Pt5Se9Te in Cm, No. 8 | r2SCAN+D3(BJ) | minimum first-shell distance around Pt 2.510 Å | largest Pt–ligand distance in the first coordination shell 2.650 Å
Ba2RuN2 in I4/mmm, No. 139 | PET-OMat-S (machine-learned potential) | elastic tensor component C44 15.77 GPa | Poisson's ratio (Hill) 0.305 | vL (polycrystal) 3.829 km/s | vt (polycrystal) 2.027 km/s | Debye temperature from elastic wave velocities 236.7 K
Y2Cr2C3 in C2/m, -2% biaxial strain in the (001) plane | r2SCAN+rVV10+SOC | DOS within ~0.2 eV of EF 0.578 states/eV per atom
Ta3MoSe8 in Imm2, No. 44 | r2SCAN+D3(BJ) | computed electronic band gap 0.00 eV
SrAg2Se2 in C2/c, No. 15 | GGA-PBEsol | CBM effective mass 0.16 m_e
Pb2Si5C in P3m1, No. 156, in the unit cell of Sn2Si5C | GGA-PBEsol | computed electronic band gap 0.00 eV
21R-SiC in R3m, at 8 GPa | EDIP (force field) | cell volume per atom 10.0 Å³ per atom; vs lab value: SiC (P3m1) at ambient pressure: volume = 10.34 Å³/atom (diffraction)
Ni2PdCuIn2 in P-6m2, No. 187 | DFT-LDA | computed electronic band gap 0.00 eV